Crystal	Symmetry	Case	Functional	Remark	Volume [Å³ per atom]	expt.
Ta2Nb4O15	Cm	-	SevenNet-l3i5 (machine-learned potential)	-	13.4	-
c-Si	-	-	MACE-MPA-0 (machine-learned potential)	-	20.4	volume 20.02 Å³/atom (300 K, diffraction)
Ni4MgSi	P-6m2	-	PBE	-	11.7	-
SrTaSbO6	F-43m	-	LDA+U	-	13.3	-
Cu	Fm-3m	(001) in-plane biaxial strain of +0.8%	CHGNet 0.3.0 (machine-learned potential)	-	11.9	unstrained Cu (Fm-3m): volume 11.58 Å³/atom (diffraction)
TaNb3N4	P-6m2	(10-10) in-plane biaxial strain of +0.5%	LDA	-	10.4	-
CoCu	Pmm2	(001) in-plane biaxial strain of -1.5%	MEAM (force field)	-	11.5	-
Ag2CuSn	Pmm2	uniaxial strain ∥ [001]: +1%	PET-OMat-S (machine-learned potential)	-	17.9	-
D019 Ti3Ga	P63/mmc	+0.75% uniaxial strain along [11-20]	PET-MAD-S 1.6+D3(BJ) (machine-learned potential)	-	15.9	unstrained Ti3Ga (P63/mmc): volume 16.54 Å³/atom (diffraction)
In2GaAlO6	R3	-1.5% uniaxial strain along [1-100]	MACE-MPA-0 (machine-learned potential)	-	10.9	-
Zn4S3Se	P3m1	-	Stillinger-Weber (force field)	-	20.6	-
K4ZnBiAs	R3m	(10-10) in-plane biaxial strain of +1%	PBE	-	42.4	-
Li2TaPO6	R-3	-	MACE-MPA-0+D3(BJ) (machine-learned potential)	-	9.0	-
W2Mo2S7Se	Pm	-1.5% biaxial strain in the (001) plane	PBE+D3(BJ)	-	17.2	-
PbSi2S	Cm	under 1.5 GPa pressure	LDA	-	20.7	-
ZrTiO4	Pmn2_1	(001) in-plane biaxial strain of +2%	PET-MAD-S 1.6 (machine-learned potential)	-	19.0	-
Ba2ZrTiO6	P4/mmm	uniaxial strain ∥ [001]: +3%	rigid-ion Morse (force field)	doubtful	14.1	-
WMo2N3	P6_3/mmc	under 2.5 GPa pressure	PBE	-	10.0	-
Pb3Hf2TiO9	P4/mmm	under 12 GPa pressure	PBE	-	12.9	-
HfNb2N3	I4/mmm	-	PBEsol	-	10.9	-
ZnIn2S4	Fd-3m	uniaxial strain ∥ [111]: +0.8%	LDA	-	20.7	unstrained ZnIn2S4 (Fd-3m): volume 21.21 Å³/atom (diffraction)
AuO2	P42/mnm	-	PBEsol	-	11.8	-
WTe2	Pmn2_1	(001) in-plane biaxial strain of -3.6%	rev-vdW-DF2	-	25.0	-
Ni2AuAg	Pmm2	-1% uniaxial strain along [100]	MACE-MPA-0 (machine-learned potential)	-	14.6	-
SrHF	F-43m	+0.75% biaxial strain in the (001) plane	PBE	-	17.1	-
Ba3Ge2	P4_32_12	-	PET-OMAD-S (machine-learned potential)	-	32.9	-
InC	P6_3/mmc	-	optB86b-vdW	-	16.4	-
Cd5SeTe4	R3m	-	PET-OMAD-S (machine-learned potential)	-	33.0	-
PtAl	P-6m2	-	PBEsol	-	14.8	-
Ga4Te2SeS	P3m1	-	LDA	-	25.7	-
Nb2Ti6Si7Ge	Pmmm	-	PET-MAD-S 1.6 (machine-learned potential)	-	15.0	-
ZrSi2	Cmcm	(001) in-plane biaxial strain of +2.4%	PET-OMAD-S (machine-learned potential)	-	16.8	unstrained ZrSi2 (Cmcm): volume 16.79 Å³/atom (diffraction)